With r²SCAN+D3(BJ), we obtain for copper aluminum titanium oxide (CuAlTi2O6) in R3, No. 146 ((0001) biaxial strain, ε = +2.4%) a volume of 10.0 Å³/atom. With r²SCAN+D3(BJ), we obtain for PI3 in R-3, No. 148 a volume of 39.6 Å³/atom. Calculations on ordered Mg0.2Zn0.8O in P63mc, No. 186 with r2SCAN meta-GGA yield a volume of 11.9 Å³/atom. With r2SCAN meta-GGA, we obtain for skutterudite IrSb3 (uniaxial strain ∥ [111]: +1.6%) a volume of 25.6 Å³/atom. In experiments on unstrained IrSb3 (Im-3), the volume is 24.73 Å³/atom (diffraction). Calculations on the Mn-Fe-Ni compound MnFeNi2 in P4/mmm, No. 123 ((001) biaxial strain, ε = -2%) with MACE-MPA-0 (machine-learned potential) yield a volume of 11.3 Å³/atom. Calculations on Sc2Co3Pd3 in P63/mmc with DFT (PBE) yield a volume of 14.7 Å³/atom. With rigid-ion Morse (force field), we obtain for SnSi2O6 in C222 (at 7.5 GPa) (remark: doubtful: it relaxed to a cell whose proportions differ from the given one's by over 8%) a volume of 15.7 Å³/atom. Calculations on rhombohedral BiFeO3 ((0001) biaxial strain, ε = -1.5%) with DFT (PBE) (remark: not the ground state) yield a volume of 12.2 Å³/atom. Experimentally, unstrained BiFeO3 (R3c) has a volume of 12.36 Å³/atom (296 K, diffraction). Calculations on NiAs-type ScTe in P63/mmc, No. 194 ((0001) biaxial strain, ε = +2%) with DFT (PBE) yield a volume of 26.1 Å³/atom. With r2SCAN meta-GGA, we obtain for nickel zinc oxide (Ni3ZnO4) in Pm-3n, No. 223 a volume of 9.2 Å³/atom. With DFT (PBEsol), we obtain for Heusler CrFe2Al a volume of 11.0 Å³/atom. With DFT (PBEsol), we obtain for TiWSi4 in F222 a volume of 13.5 Å³/atom. With DFT (PBE), we obtain for rubidium cadmium hafnium selenide (Rb2CdHfSe4) in P-6m2, No. 187 a volume of 36.0 Å³/atom. Calculations on yttrium aluminum nitride (Y3AlN4) in Pm, No. 6 with DFT (PBEsol) yield a volume of 15.4 Å³/atom. Calculations on the V-Mn-Co-Ga compound VMnCoGa in P-43m, No. 215 with DFT (PBE) yield a volume of 11.9 Å³/atom. Calculations on ordered AlSb0.5As0.5 in P-4m2, No. 115 with DFT (PBE) yield a volume of 26.7 Å³/atom.